Computed values

Crystal & Symmetry & Case & Functional & Remark & Result & observed \\
\hline
zinc-blende aluminum monophosphide & F$\bar{4}$3m & +2.4% [001] uniaxial strain & GW (G0W0@PBE) & - & computed minimum vertical band gap 4.080 eV & unstrained AlP (zincblende, F-43m): smallest direct gap 3.63 eV (at zone centre, extrapolated to 0 K) \\
anatase titanium(IV) oxide & I4$_{1}$/amd & - & DFT (PBEsol) & - & zero-frequency electronic refractive index (directional average) 2.591; n$_{e}$ − n$_{o}$ -0.113 & refractive index 2.55 (anatase, powder), size of the birefringence 0.0732 (anatase, at 589 nm, 298 K) \\
rock-salt magnesium telluride & - & - & DFT (PBEsol) & - & enthalpy of formation -0.8 eV per atom & MgTe (wurtzite (B4), P63mc): formation enthalpy -208 kJ/mol, or -1.08 eV/atom (298 K) \\
dimagnesium silicate (Mg$_{2}$SiO$_{4}$) & Fd$\bar{3}$m & -1.6% equibiaxial strain in (001) & rigid-ion Morse (force field) & - & E(ε) − E(0) 5.242 meV atom⁻¹; ⟨σ$_{∥}$⟩ (tension positive) -5.605 GPa & - \\
TaHfC$_{2}$ & P$\bar{3}$m1 & - & DFT (PBEsol) & - & enthalpy of formation -0.4 eV per atom & - \\
Ru$_{2}$IrNi & P$\bar{6}$m2 & - & DFT (PBEsol) & - & Θ$_{D}$ (elastic) 453.8 K & - \\
AuCu3-type LaPd$_{3}$ & - & -3.6% equibiaxial strain in (001) & DFT (PBEsol) & - & crystal density 11.02 g/cm^3; average nearest-neighbor distance 2.829 Å; minimum first-shell distance around Pd 2.829 Å; first-shell Pd bond distance (max.) 2.941 Å; strain perpendicular to the (001) plane 3.850 % & - \\
SrGaSnH & P3m1 & - & DFT (PBEsol) & - & K$_{0}$ 44 GPa & - \\
VNbCB & R3m & - & MACE-MPA-0 (machine-learned potential) & - & K$_{0}$ 280 GPa & - \\
W3Mo2 & I4/mmm & - & revPBE & - & mean atomic volume 16 Å³/atom & - \\
rock-salt SnSe & Fm-3m & - & PET-OMAD-S (machine-learned potential) & - & mean atomic volume 26 Å³/atom & volume 27.27 Å³/atom (diffraction) \\
LuBS$_{3}$ & R$\bar{3}$c & - & PET-OMAD-S (machine-learned potential) & - & shear modulus (VRH average) 22.62 GPa; aggregate Young's modulus Y (VRH) 60.61 GPa; elastic stiffness coefficient c$_{11}$ 106.5 GPa; elastic stiffness coefficient c$_{12}$ 54.97 GPa; elastic stiffness coefficient c$_{13}$ 48.39 GPa; elastic stiffness coefficient c$_{33}$ 69.32 GPa & - \\
3C-metallic silver & - & +1.5% equibiaxial strain in (001) & DFT (PBEsol) & - & mean atomic volume 17 Å³/atom & unstrained Ag (Fm-3m): volume 17.06 Å³/atom (diffraction) \\
rhombohedral cadmium metatitanate & - & - & DFT (PBEsol) & - & computed E$_{gap}$ 3.0 eV & CdTiO3 (R-3): band gap 4.0 eV (film, 151.04 nm, UV-Vis transmission) \\
2H-stannic sulfide & P$\bar{3}$m1 & +0.8% equibiaxial strain in (0001) & GW (G0W0@PBE) & - & computed minimum vertical band gap 2.224 eV & unstrained SnS2 (P-3m1): smallest direct gap 2.88 eV (optical measurement) \\
zinc-blende aluminium arsenide & F$\bar{4}$3m & - & DFT (PBEsol) & without LO-TO splitting & highest-frequency Γ mode without LO–TO splitting 354 cm-1 & highest zone-centre phonon 363 cm⁻¹ (zinc blende, Raman) \\
lanthanum oxyselenide (La$_{2}$O$_{2}$Se) & P$\bar{3}$m1 & +0.75% [0001] uniaxial strain & DFT (PBEsol) & doubtful & average electron effective mass 0.86 m_0 & - \\
NbTiMo2 & Cmmm & - & DFT (r2SCAN) & - & density of states within about 0.2 eV of the Fermi energy 1.004 states/eV per atom; ⟨v$_{F}$⟩ 4.004 10⁵ m/s; shear modulus (VRH average) 63.21 GPa; aggregate Young's modulus Y (VRH) 171.7 GPa; orientationally averaged unscreened plasma frequency 6.462 eV; (ρλ)_avg over directions 6.760 10⁻¹⁶ Ω m² & - \\
Li$_{4}$HCl$_{3}$ & Pm$\bar{3}$m & - & DFT (PBEsol) & - & mean atomic volume 15 Å³/atom & - \\
TaTiCo6 & P-6m2 & - & DFT (r2SCAN) & - & density of states within about 0.2 eV of the Fermi energy 0.853 states/eV per atom; shear modulus (VRH average) 126.7 GPa; aggregate Young's modulus Y (VRH) 325.9 GPa; elastic stiffness coefficient c$_{11}$ 425.5 GPa; elastic stiffness coefficient c$_{12}$ 182.8 GPa; elastic stiffness coefficient c$_{13}$ 146.1 GPa & - \\
GaAlN$_{2}$ & P3m1 & +2% equibiaxial strain in (0001) & rSCAN & - & E(ε) − E(0) 12.13 meV atom⁻¹; ⟨σ$_{∥}$⟩ (tension positive) 8.885 GPa & - \\
IrCu & P4/mmm & - & DFT (PBEsol) & - & enthalpy of formation 0.3 eV per atom & - \\
TaWMo$_{2}$ & Cmm2 & - & PET-OMAD-S (machine-learned potential) & - & shear modulus (VRH average) 87.82 GPa; aggregate Young's modulus Y (VRH) 235.6 GPa; ν$_{VRH}$ 0.341; v$_{L}$ (polycrystal) 5.014 km/s; transverse wave speed c$_{T}$ in a polycrystalline solid 2.461 km/s; Θ$_{D}$ (elastic) 327.0 K & - \\
Al$_{6}$P$_{5}$N & P31m & - & PET-OMAD-S (machine-learned potential) & - & mean atomic volume 18 Å³/atom & - \\
Y3ScNi4Bi4 & P-43m & - & PET-OMAD-S (machine-learned potential) & - & shear modulus (VRH average) 52.93 GPa; aggregate Young's modulus Y (VRH) 131.8 GPa; maximum zone-centre vibrational frequency of the computational cell 203.0 cm-1; ΔE$_{mix}$ vs. F$\bar{4}$3m YNiBi and F$\bar{4}$3m ScNiBi 9.082 meV atom⁻¹; ν$_{VRH}$ 0.244; v$_{L}$ (polycrystal) 4.170 km/s & - \\
CsK2P & Fm-3m & - & PET-MAD-S 1.6+D3(BJ) (machine-learned potential) & - & shear modulus (VRH average) 8.54 GPa; aggregate Young's modulus Y (VRH) 22.49 GPa; elastic stiffness coefficient c$_{11}$ 28.92 GPa; elastic stiffness coefficient c$_{12}$ 16.21 GPa; elastic stiffness coefficient c$_{44}$ 10.41 GPa; ν$_{VRH}$ 0.317 & - \\
NbTiMo & I4mm & - & DFT (PBEsol) & - & lowest zone-center optical phonon frequency (negative if imaginary) 146.6 cm-1 & - \\
Pb$_{2}$CdTe$_{3}$ & P$\bar{3}$m1 & - & mBJ & - & hole eff. mass (directional harmonic avg.) 0.423 m_0 & - \\
NaTaN$_{2}$ & R$\bar{3}$m & -0.8% equibiaxial strain in (11$\bar{2}$0) & DFT (r2SCAN) & - & cell length c 16.75 Å; crystal density 8.209 g/cm^3; average nearest-neighbor distance 2.190 Å; minimum first-shell distance around N 2.097 Å; first-shell N bond distance (max.) 2.107 Å; strain perpendicular to the (11$\bar{2}$0) plane 0.247 % & unstrained NaTaN2 (R-3m): a = 3.13, c = 17.013 Å (293 K, powder X-ray diffraction) \\
Ni$_{3}$Sn$_{2}$Te$_{2}$ & R$\bar{3}$m & - & DFT (PBEsol) & without LO-TO splitting & highest-frequency Γ mode without LO–TO splitting 288 cm-1 & - \\
AuZn$_{2}$ & Fm$\bar{3}$m & - & DFT (PBEsol) & - & enthalpy of formation -0.1 eV per atom & - \\
LuAu$_{2}$ & I4/mmm & - & DFT (PBEsol) & - & (ρλ)_avg over directions 15.34 10⁻¹⁶ Ω m²; resistivity–mean free path product in the basal plane 15.92 10⁻¹⁶ Ω m²; ρλ along the c-axis 14.31 10⁻¹⁶ Ω m²; ν$_{VRH}$ 0.328; v$_{L}$ (polycrystal) 3.432 km/s; transverse wave speed c$_{T}$ in a polycrystalline solid 1.738 km/s & - \\